Crystal	Symmetry	Case	Functional	Result	lab value
PdSrH₄	Immm	+4.5% shear deformation between [001] and [100]	PET-OMAD-S (machine-learned potential)	energy relative to the unstrained cell 0.568 meV/atom; shear stress 0.337 GPa	-
CoC₂N₂S₂	C2/m	at 2 GPa	HSEsol	largest spin moment on one atom 2.547 μB	CoC2N2S2 (C2/m) at ambient pressure: ordered moment = 3.02 μB (for Co, 1.5 K, neutron powder diffraction)